Simulation summary

Pd5AuSb (P4/mmm) was studied in PET-MAD-S 1.6 (machine-learned potential), where its shear modulus (Hill average) equals 45.89 GPa, its Young's modulus (Hill average) equals 124.5 GPa, its elastic constant C11 equals 185.2 GPa, its elastic constant C12 equals 113.1 GPa, its elastic constant C13 equals 128.6 GPa and its elastic constant C33 equals 192.4 GPa.

Within DFT-r2SCAN, GdNiO2 (P4/mmm) is found to have a bulk modulus of 171 GPa.

Within DFT (LDA), monoclinic Tl2CuMnCl6 (C2/m) (moments aligned ↑↑↓) (remark: doubtful) is found to have an energy relative to the parallel start of 61.94 meV per Mn atom.

Within AM05, tetragonal V3Co2Pt (P4/mmm) (lattice parameters set to V3Rh2Pt values) is found to have a calculated band gap of 0.0 eV.

rhombohedral LaCuO3 (-2% [0001] uniaxial strain) was studied in DFT-r2SCAN, where its lattice constant a equals 5.530 Å, its lattice constant c equals 12.91 Å, its density equals 7.301 g/cm³, its mean distance to the nearest neighbour equals 2.052 Å, its shortest distance from La to its first shell of neighbours equals 2.471 Å and its longest distance from La to its first shell of neighbours equals 2.695 Å. When unstrained LaCuO3 (R-3c) is measured, a = 5.499, c = 13.217 Å (diffraction).

monoclinic Ba2Si3O8 (P21) was studied in DFT-r2SCAN, where its static permittivity equals 8. In experiments on Ba2Si3O8 (P21/c), the static permittivity is 8.2 (polycrystal, 98.6% dense, Hakki-Coleman resonator).

pyrite-type RuS2 (Pa-3) was studied in r2SCAN+D3(BJ), where its volume equals 15 Å³/atom. When it is measured, the volume is 14.72 Å³/atom (diffraction).

Within DFT (LDA), C6H8Cl4Hg2N2 (P-1) (remark: doubtful: it includes the strain energy of another functional's geometry) is found to have an energy of formation of -0.3 eV/atom.

orthorhombic TaWIr3Co3 (Amm2) (at p = 20 GPa) was studied in DFT-HSE06, where its calculated band gap equals 0.0 eV.

tetragonal RuCu4Ag4 (I4/mmm) was studied in DFT-PBEsol, where its volume equals 14 Å³/atom.

cubic CdAl7 (Fm-3m) was studied in GAM (remark: doubtful), where its density of states within about 0.2 eV of the Fermi level equals 0.329 states/eV per atom.

CdHgS2 (Pna21) was studied in DFT-PBEsol, where its calculated band gap equals 0.3 eV.

Within LMBJ, tetragonal MnCl2 (P4/nbm) is found to have a net moment of 0.0 μB/atom.

Within rVV10, C3H12GaN (R3m) (at 2 GPa) is found to have a lowest optical phonon at the zone centre (negative if imaginary) of -163.3 cm⁻¹.

tetragonal BaYMn4P4 (P4/mmm) (at p = 4.5 GPa) was studied in DFT-HSE06 (remark: doubtful: the cell isn't fully relaxed), where its density of states within about 0.2 eV of the Fermi level equals 0.310 states/eV per atom, its spin polarisation near the Fermi level equals -45.74 % and its largest spin moment on one atom equals 4.046 μB.

cubic Pd7Tl (Fm-3m) was studied in DFT (LDA), where its density of states within about 0.2 eV of the Fermi level equals 1.366 states/eV per atom.